Calculated properties

Task: estimate the DFT (PBEsol) result for CaC2N2SeS (P-1) (remark: doubtful: it relaxed to a cell whose proportions differ from the given one's by over 8%).
Answer: harmonic average of the effective mass of holes over crystal directions 1.565 m₀, arithmetic mean of the Voigt and Reuss shear moduli 16.30 GPa, VRH-averaged elastic modulus E 41.29 GPa, highest zone-center phonon frequency of the computed cell 2031 cm^-1, CaC2N2S2–CaC2N2Se2 mixing energy (C2/c endmembers as reference) 2.607 meV atom⁻¹ and Poisson's ratio (Voigt–Reuss–Hill average) 0.266

Q: What does MACE-MPA-0 (machine-learned potential) give for strontium dioxide (SrO2) (Immm)?
A: The mean atomic volume is 15.7 Å³/atom.
Experimentally, SrO2 (I4/mmm) has a volume of 13.76 Å³/atom (diffraction).

Q: What does DFT (PBEsol) give for AgCu2Au (Pmmm)?
A: The frequency of the lowest Γ-point optical mode (negative values denote imaginary frequencies) is 81.67 cm^-1.

Q: What does HSE06 hybrid DFT give for AlIn2 (I4/mcm)?
A: The frequency of the lowest Γ-point optical mode (negative values denote imaginary frequencies) is 54.70 cm^-1.